Simulation summary

crystal & space group & case & experimental value & functional & remark & result \\
\hline
Li$_4$Pt$_3$Zn$_2$ intermetallic & Cccm & - & - & r2SCAN+rVV10 & - & volume 13.1 Å³/atom \\
scandium iridium silicide (ScIrSi) & Pnma & - & - & r2SCAN+rVV10, from the optical spectrum & - & plasma energy of the free electrons 1.93 eV \\
Zn$_2$NCl & Pna2$_1$ & - & band gap 3.21 eV & G0W0 with spin-orbit coupling & - & calculated band gap 4.12 eV \\
magnesium telluride (MgTe) & F$\bar{4}$3m & temperature: 300 & - & Boltzmann equation in PET-MAD, on a structure that the potential relaxed and DFT didn't & - & mean lattice thermal conductivity at 300 K by the Boltzmann equation in a learned potential 17.12 W/(m K); lattice thermal conductivity in its best direction at 300 K by the Boltzmann equation in a learned potential 17.12 W/(m K); lattice thermal conductivity in its worst direction at 300 K by the Boltzmann equation in a learned potential 17.12 W/(m K); ratio of the best direction's lattice thermal conductivity to the worst's at 300 K by the Boltzmann equation in a learned potential 1.00; mean lattice thermal conductivity with one isotope of each element at 300 K by the Boltzmann equation in a learned potential 17.95 W/(m K); mean width of the phonons, as a share of their frequency, at 300 K by the Boltzmann equation in a learned potential 0.90 % \\
La$_3$ZnSn$_2$ intermetallic & Pnma & - & - & r2SCAN+rVV10 & - & formation energy -0.78 eV/atom \\
GeMo2O8 & P2/c & - & - & r²SCAN & - & magnetic moment 0.00 μB/atom \\
KC$_2$N$_3$ & P2$_1$/c & - & - & HSE & - & calculated least direct gap 5.09 eV \\
scandium niobium carbide (ScNb$_4$C$_4$) & C2/m & - & - & r2SCAN, with independent particles & - & film's extinction coefficient k at 365 nm 2.56; film's refractive index n at 365 nm 2.95 \\
platinum boride (Pt$_5$B$_2$) & C2/c & (311) surface plane & - & r²SCAN & - & work function 5.57 eV \\
potassium barium copper telluride (KBaCu$_2$Te$_4$) & I4mm & (101) surface plane & - & GGA-PBEsol & perhaps lowered by a distortion & surface energy 0.35 J/m2 \\
AuGa2 & Fm-3m & - & - & r²SCAN & - & magnetic moment 0.00 μB/atom \\
CoNi$_3$Ga intermetallic & R$\bar{3}$m & - & - & r²SCAN & - & largest atomic moment 1.63 μB; magnetisation 0.54 T; size of the spin polarisation at Fermi level 41 %; lead of parallel spins over the best other order 9 meV per magnetic atom \\
Ba2Sr2As2O & I4/mmm & - & - & HSE & - & calculated band gap 1.19 eV \\
TbCuOS & P4/nmm & - & - & r²SCAN & 4f moments left out & magnetic moment 0.00 μB/atom \\
magnesium aluminum germanide (MgAl$_2$Ge$_2$) & P$\bar{3}$m1 & - & - & r2SCAN, for the best-conducting or the mean polarisation & above a zero of ε1 at 0.36 eV that is too damped to count & energy of the lowest plasmon for the best-conducting or the mean polarisation 15.26 eV \\
orthorhombic Ca$_2$Si & Pnma & - & band gap 0.9 eV (298 K, from conductivity slope or optical absorption edge, not stated which) & HSE & - & calculated band gap 0.67 eV \\
CdBe3S4 & R3m & - & - & r²SCAN & - & lattice thermal conductivity along a at 300 K by the Boltzmann equation in r2SCAN 20.37 W/(m K); lattice thermal conductivity along b at 300 K by the Boltzmann equation in r2SCAN 20.37 W/(m K); lattice thermal conductivity along c at 300 K by the Boltzmann equation in r2SCAN 8.56 W/(m K); free path beyond which half of the heat is carried at 300 K by the Boltzmann equation in r2SCAN 29.8 nm; mean lattice thermal conductivity with one isotope of each element at 300 K by the Boltzmann equation in r2SCAN 17.01 W/(m K); share of the heat-carrying phonons' scattering that is by four-phonon collisions at 300 K by the Boltzmann equation in r2SCAN 8.0 % \\
PbGeSe$_2$ & Pm & (111) surface plane & - & r2SCAN+rVV10 & - & surface energy 0.34 J/m2 \\
In2Te2S & Cc & temperature: 600, bands: hse06, carriers: holes, doping: 19 & - & phonons at Γ and the response to a field (r2SCAN+rVV10) & - & static permittivity, as AMSET was given it 12.3; polar phonon's effective energy 18 meV \\
NbCrSi & P-62m & - & density 6.6 g/cm³ (Fe2P type, direct density measurement) & GGA-PBEsol & - & density 7.00 g/cm³; energy above competing phases 31 meV/atom; states at Fermi level 0.55 per eV per atom \\
zinc-blende GeSi & F-43m & temperature: 800 & - & HSE & - & lattice thermal conductivity in its best direction at 800 K by the Boltzmann equation in HSE06 45.81 W/(m K); mean lattice thermal conductivity with one isotope of each element at 800 K by the Boltzmann equation in HSE06 52.26 W/(m K); share of the heat-carrying phonons' scattering that is by four-phonon collisions at 800 K by the Boltzmann equation in HSE06 31.3 %; free path beyond which half of the heat is carried at 800 K by the Boltzmann equation in HSE06 235.0 nm; lattice thermal conductivity along a at 800 K by the Boltzmann equation in HSE06 45.81 W/(m K); lattice thermal conductivity along b at 800 K by the Boltzmann equation in HSE06 45.81 W/(m K) \\
In$_2$Te$_2$Se & Cc & - & - & r2SCAN+rVV10 & - & formation energy -0.49 eV/atom \\
ilmenite CdTiO$_3$ & - & gap: G0W0, wavelength: 633, pitch: 285, height: 316 & - & Meep, on r2SCAN with the gap of G0W0 from r2SCAN & - & efficiency of a flat lens's zone at 633 nm 38.3 % \\
ThRhCd$_2$ intermetallic & Cmcm & (001) surface plane & - & r²SCAN & - & work function 3.55 eV \\